* bismuth oxybromide (Pnma), (001) plane strained biaxially by +2.25%: HSEsol calculated lowest direct bandgap 3.765 eV; vs observed: unstrained BiOBr (P4/nmm): smallest direct gap = 3.0 eV (293 K, optical absorption)
* PdCo2Fe (P4mm), (110) plane strained biaxially by +3.6%: EAM (force field) E_strain 15.01 meV/atom, mean in-plane normal stress in the tension-positive convention 4.723 GPa
* ZnPbCs2Br6 (P4/mmm), external pressure of 1.5 GPa: SevenNet-0 (machine-learned potential) atomic volume 35.4 Å³ per atom
* gallium(II) sulfide, ultrathin sheet, isotropic in-plane strain of -1.5%: HSE06@PBE EA 3.29 eV
* Al2CoRu (P4/mmm), shear strain of +4.5% between the [110] and [001] directions: PBEsol (remark: without LO-TO splitting) highest phonon wavenumber at q = 0 (without LO–TO splitting) 392 cm⁻¹
* ordered GaTe0.25Se0.25S0.5 (P3m1): PBE+D3 CBM effective mass 0.13 mₑ
* rock-salt BaS (Fm-3m), +0.5% biaxial strain in the (001) plane: r2SCAN hole effective mass (harmonic mean over directions) 0.604 mₑ
* NiPd4Ti3Si8 (Pm), -1.5% uniaxial deformation along [100]: LDA electronic DOS in a window of about ±0.4 eV centered on the Fermi energy 0.441 states/eV per atom
* vacancy-ordered double perovskite cesium hexachlorostannate, (110) plane strained biaxially by -3%: PBE (remark: doubtful) hole effective mass (harmonic mean over directions) 2.023 mₑ
* NaCl-type niobium carbide, fixed NbN cell: WC (remark: without LO-TO splitting) highest phonon wavenumber at q = 0 (without LO–TO splitting) 587 cm⁻¹; vs observed: unstrained NbC (Fm-3m): zone-centre TO phonon = 17 THz, or 567 cm⁻¹ (zone-centre optical mode, TO and LO not distinguished)
* BaSrFeBiO6 (F-43m), at 4 GPa: HSE06 (remark: not the ground state) total magnetic moment per atom 0.31 μ_B/atom
* Fe4PbSi3 (R3): PBEsol atomic volume 12.6 Å³ per atom
* cadmium germanium nitride (R3m), external pressure of 12 GPa: LDA (remark: doubtful) electronic DOS in a window of about ±0.2 eV centered on the Fermi energy 0.080 states/eV per atom
* zinc-blende indium bismuthide: MACE-MPA-0 (machine-learned potential) Hill shear modulus 12.50 GPa, Hill-averaged Young's modulus 33.31 GPa, relative energy vs. the P4/nmm polymorph 35.95 meV/atom, Poisson's ratio (Voigt–Reuss–Hill average) 0.333, longitudinal sound velocity v_l (polycrystalline) 2.697 km s⁻¹, transverse elastic wave velocity in the polycrystal 1.350 km s⁻¹
* NbW3Se8 (Pm): LDA electronic DOS in a window of about ±0.4 eV centered on the Fermi energy 0.366 states/eV per atom
* μ-Nb6Fe7 (R-3m), +1% biaxial strain in the (0001) plane: SevenNet-l3i5 (machine-learned potential) E_strain 2.318 meV/atom, mean in-plane normal stress in the tension-positive convention 2.562 GPa
* Ge5Si9 (Cm), shear strain of +3.6% between the [001] and [010] directions: Tersoff (force field) E_strain 5.533 meV/atom, τ_shear 2.358 GPa
* L12 Ni3Ti (Pm-3m): AM05 formation energy from the elements -0.49 eV per atom; vs observed: Ni3Ti (hexagonal, P63/mmc): formation enthalpy = -33.5 kcal/mol (298 K)
* Zr3GeSn2 (Cm): r2SCAN atomic volume 21.9 Å³ per atom
* ordered PtTe0.5Se1.5 (P2/m), (001) plane strained biaxially by -1%: r2SCAN+D3(BJ) maximum first-shell bond length around platinum 2.645 Å, out-of-plane strain normal to (001) 2.629 %
* LaMn4Al8 (I4/mmm): PBE total magnetic moment per atom 0.67 μ_B/atom
* AgPtNb3W3 (Pmmm), fixed W3Mo3PtAg cell: r2SCAN+SOC calculated energy band gap 0.00 eV
* ordered WSe1.75Te0.25 (P3m1), (0001) plane strained biaxially by +2%: PBE+D3(BJ) lattice parameter along the a axis 3.373 Å, cell length c 25.63 Å, density ρ 9.311 g/cm³, mean nearest-neighbour distance 2.566 Å, shortest Te–X distance (X in the first shell) 2.714 Å, maximum first-shell bond length around tellurium 2.714 Å
* CuGaO2 (P3m1), at 2 GPa: PBE lattice parameter along the a axis 3.209 Å, cell length c 5.482 Å, density ρ 5.612 g/cm³, mean nearest-neighbour distance 1.914 Å, shortest O–X distance (X in the first shell) 1.833 Å, maximum first-shell bond length around oxygen 2.020 Å; vs observed: CuGaO2 (R-3m) at ambient pressure: density = 6.034 g/cm³ (X-ray)
* B32 GaLi: PET-OMat-S (machine-learned potential) atomic volume 15.1 Å³ per atom; vs observed: volume = 14.54 Å³/atom (diffraction)
* lead metavanadate (C2/m): HSE06 calculated lowest direct bandgap 3.321 eV; vs observed: PbV2O6 (Pnma): band gap = 2.6 eV
* LuScSi2O7 (C2/m), C2 order with 67% unlike pairs: HSE06 (remark: doubtful: it includes the strain energy of another functional's geometry) E_rel (reference: C2 ordering, 100% unlike pairs) 0.215 meV/atom
* ordered Ta0.5Nb0.5VO5 (Amm2), (001) plane strained biaxially by +3%: PBE E_strain 13.94 meV/atom, mean in-plane normal stress in the tension-positive convention 4.883 GPa
* CdMg2 (Cmcm), +0.8% uniaxial deformation along [010]: PBE electronic DOS in a window of about ±0.2 eV centered on the Fermi energy 0.324 states/eV per atom, E_strain 0.250 meV/atom, uniaxial tensile stress (negative in compression) 0.551 GPa
* lithium aluminum selenide (R-3m): LDA hole effective mass (harmonic mean over directions) 0.478 mₑ, Hill shear modulus 42.08 GPa, Hill-averaged Young's modulus 101.5 GPa, elastic constant C11 143.5 GPa, elastic constant C12 35.15 GPa
* TlO4Cl (F-43m), (001) plane strained biaxially by -1.5%: PBE density ρ 4.306 g/cm³, mean nearest-neighbour distance 1.764 Å, shortest O–X distance (X in the first shell) 1.472 Å, maximum first-shell bond length around oxygen 1.472 Å, out-of-plane strain normal to (001) 1.656 %; vs observed: unstrained TlO4Cl (Pnma): density = 4.89 g/cm³ (288 to 298 K)
* chalcopyrite zinc germanium arsenide: PET-OMat-S (machine-learned potential) elastic constant C44 47.47 GPa, Poisson's ratio (Voigt–Reuss–Hill average) 0.230, longitudinal sound velocity v_l (polycrystalline) 4.606 km s⁻¹, transverse elastic wave velocity in the polycrystal 2.728 km s⁻¹, θ_D^el 313.8 K; vs observed: transverse speed of sound = 2.73 km/s, Debye temperature = 263 K (from elastic constants)